Calculated properties

DFT-r2SCAN gives intermetallic Ti3Mn2Ga6 (Pmmn, orthorhombic) a ΔHf of -0.4 eV per atom.
r2SCAN+rVV10 predicts that rubidium praseodymium samarium selenide (Rb2PrSmSe4) (P2/m, monoclinic) has a ΔHf of -2.0 eV per atom.
DFT-r2SCAN predicts that CaMgIrSn (Cmc21) has a ΔHf of -0.6 eV per atom.
DFT-r2SCAN predicts that intermetallic La2Al (Pnma, orthorhombic) has a ΔHf of -0.3 eV per atom.
r2SCAN+U predicts that PbFe2O(BO3)2 (R32, rhombohedral) has a ΔHf of -2.0 eV per atom.
DFT-r2SCAN predicts that sodium cerium yttrium sulfide (Na4CeY3S8) (R-3m, rhombohedral) has a ΔHf of -2.1 eV per atom.
r2SCAN+rVV10 gives C16H17ClO6 (C2, monoclinic) a ΔHf of -0.3 eV per atom.
DFT-r2SCAN predicts that strontium calcium neptunium nitride (Sr2CaNpN4) (Fmm2, orthorhombic) has a ΔHf of -1.2 eV per atom.
DFT-r2SCAN gives intermetallic ScNbCr4 (F-43m, cubic) a ΔHf of 0.2 eV per atom.
DFT-r2SCAN predicts that intermetallic Cu6AgGa6 (Immm, orthorhombic) has a ΔHf of -0.1 eV per atom.
DFT-r2SCAN gives Y2Sc2C (P-3m1) a ΔHf of -0.3 eV per atom.
r2SCAN+rVV10 gives barium copper telluride (BaCuTe2) (I-4m2, tetragonal) a ΔHf of -1.0 eV per atom.
DFT-r2SCAN gives Cs5IO6 (C2/m, monoclinic) a ΔHf of -1.3 eV per atom.
DFT-r2SCAN predicts that intermetallic CaNiIn4 (Cmcm, orthorhombic) has a ΔHf of -0.4 eV per atom.
DFT-r2SCAN predicts that cesium rhenium hydride (Cs2ReH9) (P-62m, hexagonal) has a ΔHf of -0.3 eV per atom.
DFT-r2SCAN predicts that intermetallic HfNi3 (R-3m, rhombohedral) has a ΔHf of -0.5 eV per atom. Experiment gives HfNi3 (P63/mmc) a formation enthalpy of -200 kJ/mol, or -0.52 eV per atom.